Task: estimate the PET-OMAD-S (machine-learned potential) result for zinc-blende AlP (space group F-43m) (under uniaxial strain of +1.6% in the [110] direction).
Answer: E(ε) − E(0) 1.737 meV per atom and applied uniaxial stress (σ > 0 for tension) 1.746 GPa

Task: estimate the PBEsol result for ordered Ba<sub>2</sub>NCl<sub>0.2</sub>Br<sub>0.8</sub> (space group R-3m).
Answer: heat of formation -1.4 eV per atom

Task: estimate the r²SCAN result for PtPd3Ge2Si2 (space group Pm) (at 6 GPa).
Answer: longest Pt–neighbour distance in the first coordination sphere 2.921 Å and volumetric strain -3.493 %

Q: What does PBEsol give for Pt2HgTe3 (space group P-3m1) (-3% biaxial strain in the (0001) plane, other dimensions held)?
A: The calculated VBM–CBM gap is 0.0 eV.

Q: What does AM05 give for orthorhombic BaYO₃ (space group No. 74)?
A: The density of states N(E) averaged over approximately E<sub>F</sub> ± 0.2 eV is 1.358 states/eV per atom, the shear modulus (VRH average) is 39.81 GPa, the E<sub>Hill</sub> is 105.2 GPa, the Poisson's ratio (Voigt–Reuss–Hill average) is 0.321, the polycrystalline longitudinal sound velocity is 5.260 km/s and the polycrystalline transverse sound velocity is 2.698 km/s.

Q: What does HSE06 give for a sheet of BiSbBr6?
A: The calculated minimum direct band gap is 3.403 eV.

Q: What does PET-OMat-S (machine-learned potential) give for Pd<sub>2</sub>NCl (space group P-4m2)?
A: The elastic constant C<sub>44</sub> is 2.15 GPa, the Poisson's ratio (Voigt–Reuss–Hill average) is 0.434, the polycrystalline longitudinal sound velocity is 4.049 km/s, the polycrystalline transverse sound velocity is 1.380 km/s and the Θ<sub>D</sub> (elastic) is 186.0 K.

Q: What does MACE-MPA-0 (machine-learned potential) give for ordered InGa<sub>0.5</sub>Al<sub>0.5</sub>O<sub>3</sub> (space group P-6m2) (under uniaxial strain of +2% in the [0001] direction)?
A: The mean atomic volume is 12 Å^3/atom.

Task: estimate the PBEsol result for YScO<sub>3</sub> (space group R3c).
Answer: mean atomic volume 13 Å^3/atom

Task: estimate the LDA result for SiS<sub>2</sub> (space group P4<sub>2</sub>/mnm).
Answer: heat of formation -0.6 eV per atom
When SiS2 (Ibam) is measured, the formation enthalpy is -250.6 kJ/mol (298 K).

Q: What does PET-OMat-S (machine-learned potential) give for InGaAlP<sub>3</sub> (space group P3m1) (under biaxial strain of +1% in the (0001) plane)?
A: The mean atomic volume is 23 Å^3/atom.

Task: estimate the SevenNet-0 (machine-learned potential) result for fcc Pd.
Answer: mean atomic volume 15 Å^3/atom
As measured, it has a volume of 14.75 Å³/atom (diffraction).